Calculated properties

Within DFT-PBEsol, LaNi4Si in Cmmm is found to have a volume of 13.9 Å³ per atom.
Within SCAN, bcc Ti is found to have a volume of 17.0 Å³ per atom. As measured, it has a volume of 17.68 Å³/atom (298 K, diffraction).
Within SOGGA, VPd5 in Cmmm is found to have a volume of 14.0 Å³ per atom.
Cd3In2Al in Cmmm ((001)-plane biaxial strain: -3.6%) was studied in DFT-PBEsol, where its volume equals 21.9 Å³ per atom.
Within DFT-PBEsol, CaLaPd2As2 in P-3m1 is found to have a volume of 21.2 Å³ per atom.
Within DFT-r2SCAN, AuBiAs in P213 is found to have a volume of 24.1 Å³ per atom.
Within PET-OMat-S+D3(BJ) (machine-learned potential), C22H12Te4 in P-1 is found to have a volume of 12.5 Å³ per atom.
Within PET-OMAD-S (machine-learned potential), Sn2NbVO8F2 in Cm is found to have a volume of 16.0 Å³ per atom.
Within r2SCAN+rVV10, ordered In0.25Ga0.75P in P3m1 ((10-10)-plane biaxial strain: -3%) is found to have a volume of 20.5 Å³ per atom.
Within EAM (force field), Au in R-3m is found to have a volume of 17.0 Å³ per atom. Measurements on Au (Fm-3m) find a volume of 16.88 Å³/atom (293 K, diffraction).
Al3Sb2As in Cmcm (-1.2% [001] uniaxial strain) was studied in DFT-PBEsol, where its volume equals 21.3 Å³ per atom.
Within MACE-MPA-0+D3(BJ) (machine-learned potential), Ca2SiSe4 in P21/m is found to have a volume of 24.8 Å³ per atom.
PuRu3B2 in P6/mmm was studied in MS-PBEl, where its volume equals 12.8 Å³ per atom.
Within DFT (LDA), FeNi3B4 in Pmm2 is found to have a volume of 7.6 Å³ per atom.
Within MACE-MPA-0 (machine-learned potential), Cd2Ge2As3P in C2 is found to have a volume of 25.4 Å³ per atom.
Within PET-OMat-S (machine-learned potential), Ta2AlC in P63/mmc (under 15 GPa) is found to have a volume of 13.6 Å³ per atom.
Within WC, MgHgCdS3 in P3m1 is found to have a volume of 24.2 Å³ per atom.
Cd5Zn2Se3Te4 in R3m was studied in MACE-MPA-0 (machine-learned potential), where its volume equals 31.9 Å³ per atom.
Within DFT-r2SCAN, Hf6CrSn2 in P-62m ((10-10)-plane biaxial strain: +1.2%) is found to have a volume of 21.0 Å³ per atom.
HgGaSSe in P63mc was studied in BEEF-vdW, where its volume equals 26.4 Å³ per atom.
Cs2HfClBr5 in I4mm was studied in rev-vdW-DF2, where its volume equals 34.3 Å³ per atom.
Au3Cu4In2 in C2/m was studied in SevenNet-l3i5 (machine-learned potential), where its volume equals 16.2 Å³ per atom.
ordered SrMg0.5Hg1.5 in Cm was studied in DFT-PBEsol, where its volume equals 27.6 Å³ per atom.
Within TM, ordered Mg0.5Hg0.5Se in I-42d is found to have a volume of 27.5 Å³ per atom.